| Compound | Space group | System | experiment | Theory | Remark | Result |
|---|---|---|---|---|---|---|
| Pt3W(100) | I4/mmm, tetragonal | 3.9 Å thin film | - | PBE | - | mean NN distance 2.605 angstrom; geometric slab thickness excluding atomic radii 3.045 angstrom; shortest interatomic distance 2.576 angstrom |
| SnTi2GeO8(010) | Immm, orthorhombic | 9.8 Å thin film | - | PBE0 | - | electron affinity 5.62 eV |
| In2PAs | Pmn2_1, orthorhombic | - | - | PBEsol | - | cell volume per atom 26.7 Å³ per atom |
| PdSeS | Pca2_1, orthorhombic | - | - | PBEsol | - | lowest ω_opt(Γ) (< 0 if imaginary) 37.88 1/cm |
| MoSnS4 | Cm, monoclinic | 2D sheet, 1L nanosheet | - | PET-OMAD-S (machine-learned potential) | doubtful: it includes the strain energy of another functional's geometry | E_form -0.37 eV per atom |
| zinc-blende GaP | F-43m | S substituting for P, 1 in 16 | - | PBEsol+D3(BJ) | doubtful: it includes the strain energy of another functional's geometry | energy of substitution 0.43 eV |
| aluminium trichloride | C2/m, monoclinic | 2D sheet, 1L nanosheet | - | r2SCAN+D4 | doubtful | harmonic average of the effective mass of holes over crystal directions 1.914 mₑ |
| MgCd2S3 | Pmn21 | (100) surface, 6.1 Å film | - | r2SCAN | - | ionization energy 6.26 eV |
| TaCl2I2 | Immm, orthorhombic | neutral Cu interstitial defect (Cu(i)), 30-site supercell | - | rev-vdW-DF2 | - | calculated largest spacing between adjacent energy levels near the Fermi level 0.829 eV; calculated energy gap between occupied and unoccupied states 0.000 eV |
| SnZrS4 | P3m1, trigonal | In-on-Sn substitution (InSn), on 1 of 4 sublattice sites | - | r2SCAN+D3(BJ) | - | energy of substitution 0.73 eV |
| InAu2Lu | Fm-3m, cubic | Mg-on-In substitution (MgIn), on 1 of 8 sublattice sites | - | AM05 | - | average DOS within approximately ±0.4 eV of the Fermi level 0.393 states/eV per atom |
| NiFeB2(010) | Pmn2_1, orthorhombic | 10.1 Å thin film | - | PBE | doubtful | workfunction 4.05 eV |
| Ni4Ti4GeSi3 | Pm, monoclinic | Ag-on-Ni substitution (AgNi) (site 1 of 4), Ag doping level: 25% | - | PBE | doubtful: the average over energy may be far from the value at the Fermi level itself, and can even change the other way | average DOS within approximately ±0.4 eV of the Fermi level 0.569 states/eV per atom |
| galena (PbS) | Fm-3m | (001) surface, 12.0 Å film | PbS (Fm-3m): electron affinity = 4.6 eV (300 K) | WC | - | electron affinity 3.29 eV |
| MoWSe2Te2 | P3m1, trigonal | neutral Se on the Mo site (SeMo), supercell size: 24 atoms, reference: pure elements | - | rev-vdW-DF2 | - | E_form 3.88 eV |
| nickel(111) | - | 10.0 Å thin film | work function = 5.35 eV (fcc, (111) face) | PBEsol | - | workfunction 5.22 eV |
| selenium monosulfide(001) | P4/mmm, tetragonal | 16.5 Å thin film | - | WC | doubtful: it includes the strain energy of another functional's geometry | surface energy 0.13 J/m2 |
| PtTe | R-3m | (11-20) surface, 7.9 Å film | - | PBE | - | surface energy 0.73 J/m2 |
| strontium(001) | Im-3m, cubic | 16.3 Å thin film | - | LDA | doubtful | average DOS within approximately ±0.2 eV of the Fermi level 1.466 states/eV per atom |
| hafnium titanate(110) | C2/m, monoclinic | 10.9 Å thin film | - | PBE+U | - | electron affinity 3.51 eV |
| C49 titanium disilicide(100) | Cmcm, orthorhombic | 8.9 Å thin film | TiSi2 (Fddd): work function = 3.95 eV | PBE | - | workfunction 4.49 eV |
| ScAl3N4 | P3m1 | (11-20) surface, 4.8 Å film | - | PBEsol | - | surface energy 2.00 J/m2 |
| Ru2GaAl | P4/mmm | (110) surface, 4.2 Å film | - | PBEsol | - | mean NN distance 2.573 angstrom; geometric slab thickness excluding atomic radii 2.703 angstrom; shortest interatomic distance 2.557 angstrom |
| KH | Fm-3m | (001) surface, 22.4 Å film | - | HSE06 | doubtful: the cell, or its vacuum, may be too small for this result | calculated lowest direct band-gap energy E_dir 4.364 eV |
| TaVO5 | P21/m | (010) surface, 7.4 Å film | - | r2SCAN | - | mean NN distance 1.770 angstrom; geometric slab thickness excluding atomic radii 6.278 angstrom; shortest interatomic distance 1.610 angstrom |
| CoH | Fm-3m | - | ordered moment = 1.3 μB (powder, for Co) | AM05 | - | average DOS within approximately ±0.4 eV of the Fermi level 0.665 states/eV per atom; spin polarization P close to the Fermi level -58.16 %; highest spin magnetic moment among all atomic sites 1.183 μB |
| Zr3Ge3N8 | C2, monoclinic | neutral Cu interstitial defect (Cu(i)), 28-site supercell | - | SCAN | - | calculated largest spacing between adjacent energy levels near the Fermi level 1.363 eV; calculated energy gap between occupied and unoccupied states 0.000 eV |
| calcium difluoride(010) | Pmc2_1, orthorhombic | 16.7 Å thin film | - | PBEsol | - | electron affinity 1.91 eV |
| KO3Br | - | slab model of the (11-20) surface, ~12 Å thick | - | PBE0@PBE | - | ionization energy 7.94 eV |
| VTiO4 | Cmmm, orthorhombic | - | - | LDA | - | magnetization M 0.17 μ_B/atom |
| Sb2AsS2(110) | C2/m, monoclinic | 14.7 Å thin film | - | r2SCAN | doubtful: it includes the strain energy of another functional's geometry | surface energy 0.52 J/m2 |
| BeCd5S3Se3 | P3m1, trigonal | Cl-on-S substitution (ClS) (site 1 of 3), on 1 of 12 sublattice sites | - | r2SCAN | doubtful | energy of substitution 0.79 eV |